When CrCl2 (distorted rutile, Pnnm) is measured, the ordered moment is 3.86 μB (for Cr). r2SCAN+rVV10 predicts that CrCl2 (chromous chloride) [Cmc21, orthorhombic] has a largest atomic moment of 3.40 μB, a magnetisation of 0.00 T and a lead of parallel spins over the best other order of -27.5 meV per magnetic atom. r2SCAN gives Cr2NiIn [C2/m, monoclinic] a largest atomic moment of 3.00 μB, a magnetisation of 0.00 T and a size of the spin polarisation at Fermi level of 0.00 %. r2SCAN predicts that Fe2Pd2Pt [I4/mmm, tetragonal] has a largest atomic moment of 3.31 μB, a magnetisation of 1.22 T, a size of the spin polarisation at Fermi level of 56 % and a lead of parallel spins over the best other order of 17 meV per magnetic atom. r2SCAN gives KSrRhNbO6 [Fdd2, orthorhombic] a largest atomic moment of 0.49 μB, a magnetisation of 0.09 T, a size of the spin polarisation at Fermi level of 100 % and a lead of parallel spins over the best other order of 22 meV per magnetic atom. Experimentally, KFeBr3 (Pnma) has an ordered moment of 3.7 μB (for Fe, neutron diffraction). r2SCAN+U+rVV10 predicts that KFeBr3 [Pnma, orthorhombic] has a largest atomic moment of 3.61 μB, a magnetisation of 0.00 T and a lead of parallel spins over the best other order of -1 meV per magnetic atom. r2SCAN predicts that Mn22GaB6 [Fm-3m, cubic] (remark: the magnetic order is undecided) has a largest atomic moment of 3.55 μB, a magnetisation of 0.12 T and a size of the spin polarisation at Fermi level of 29 %. r2SCAN predicts that YVCo3 [Pmmn, orthorhombic] (remark: the magnetic order is undecided) has a largest atomic moment of 1.84 μB, a magnetisation of 0.00 T, a size of the spin polarisation at Fermi level of 0.00 % and a lead of parallel spins over the best other order of -3 meV per magnetic atom. In the lab, CuCl2 (C2/m) shows an ordered moment of 0.5 μB (for Cu, at 2 K, by neutron diffraction, on a powder). r2SCAN+U predicts that CuCl2 (cupric chloride) [I-42d, tetragonal] has a largest atomic moment of 0.58 μB, a magnetisation of 0.00 T and a lead of parallel spins over the best other order of -22 meV per magnetic atom. HSE06 predicts that BaCu2O3 [I41/amd, tetragonal] has a largest atomic moment of 0.68 μB, a magnetisation of 0.00 T and a lead of parallel spins over the best other order of -17 meV per magnetic atom. r2SCAN gives Co4Sn [I4/m, tetragonal] a largest atomic moment of 1.76 μB, a magnetisation of 1.22 T, a size of the spin polarisation at Fermi level of 42 % and a lead of parallel spins over the best other order of 43 meV per magnetic atom. r2SCAN gives MnCoAl2 [R-3m, rhombohedral] (remark: the magnetic order is undecided) a largest atomic moment of 3.09 μB, a magnetisation of 0.31 T, a size of the spin polarisation at Fermi level of 0.00 % and a lead of parallel spins over the best other order of -59 meV per magnetic atom. r2SCAN+U gives CrV2O6 [P21, monoclinic] (remark: the magnetic order is undecided) a largest atomic moment of 2.32 μB, a magnetisation of 0.52 T and a lead of parallel spins over the best other order of 1 meV per magnetic atom. r2SCAN gives ScCo2H [C2/m, monoclinic] a largest atomic moment of 1.75 μB, a magnetisation of 0.47 T, a size of the spin polarisation at Fermi level of 40 % and a lead of parallel spins over the best other order of 6 meV per magnetic atom. r2SCAN predicts that Gd2GeO5 [P21/c, monoclinic] (remark: the magnetic order is undecided) has a largest atomic moment of 6.86 μB, a magnetisation of 0.00 T and a lead of parallel spins over the best other order of -2 meV per magnetic atom. r2SCAN gives NaMnCrTe3 [P-6c2, hexagonal] a largest atomic moment of 4.37 μB, a magnetisation of 0.00 T and a lead of parallel spins over the best other order of -11.8 meV per magnetic atom. r2SCAN predicts that Zr2RuO6 [Pmn21, orthorhombic] has a largest atomic moment of 1.00 μB, a magnetisation of 0.00 T and a size of the spin polarisation at Fermi level of 0.00 %.